LuO₂Rb [No. 166] by r²SCANh => V/N 16.2 Å³ per atom [lab value: volume 15.98 Å³/atom (diffraction)]
Br₂Mn [No. 58] by r²SCAN+rVV10 => enthalpy of formation -1.19 eV/atom [lab value: Br2Mn (hexagonal, P-3m1): formation enthalpy -384.9 kJ/mol (298 K)]
Be₂H₆KLi [No. 5] by DFT-HSE06 => calculated electronic band gap 5.49 eV
Cu₂GdGe₂ [No. 139] by DFT-r2SCAN => V/N 16.9 Å³ per atom